- LiSiNO (Pca21), -2.4% uniaxial strain along [010]: r2SCAN+D3(BJ)-ATM volume 9.5 Å³ per atom
- molybdenum diboride (#194), under an applied pressure of 4 GPa: GGA-PBE volume 9.1 Å³ per atom; vs experiment: MoB2 (P6/mmm) at ambient pressure: volume = 8.27 Å³/atom (diffraction)
- Ni<sub>2</sub>CoFe (#25), ε<sub>biax</sub> = +0.8% in the (010) plane: GGA-PBEsol volume 10.6 Å³ per atom
- ordered CdS<sub>0.25</sub>Se<sub>0.5</sub>Te<sub>0.25</sub> (#156), ε<sub>biax</sub> = -2% in the (0001) plane: Stillinger-Weber (force field) volume 27.6 Å³ per atom
- PtWS<sub>4</sub> (#10), under an applied pressure of 1.5 GPa: rVV10 volume 19.1 Å³ per atom
- TaAlS<sub>4</sub> (#65): MACE-MPA-0 (machine-learned potential) volume 20.7 Å³ per atom
- ordered RbTa<sub>0.5</sub>Nb<sub>0.5</sub>O<sub>3</sub> (#123): GGA-PBE volume 13.5 Å³ per atom
- YGaN2 (P3m1): PET-OMat-S (machine-learned potential) volume 15.2 Å³ per atom
- YNbO4 (Cmmm), at 6 GPa: MACE-MPA-0 (machine-learned potential) volume 13.3 Å³ per atom; vs experiment: YNbO4 (C2/c) at ambient pressure: volume = 12.22 Å³/atom (diffraction)
- Sc<sub>2</sub>Ge<sub>2</sub>Te<sub>5</sub> (#164), ε<sub>biax</sub> = -1% in the (0001) plane: rVV10 volume 29.4 Å³ per atom
- InGa4P2Sb3 (R3m), +1.5% biaxial strain in the (0001) plane: PET-OMat-S (machine-learned potential) volume 28.1 Å³ per atom
- GaBBi2 (P-4m2), at 4 GPa: GGA-PBE volume 25.2 Å³ per atom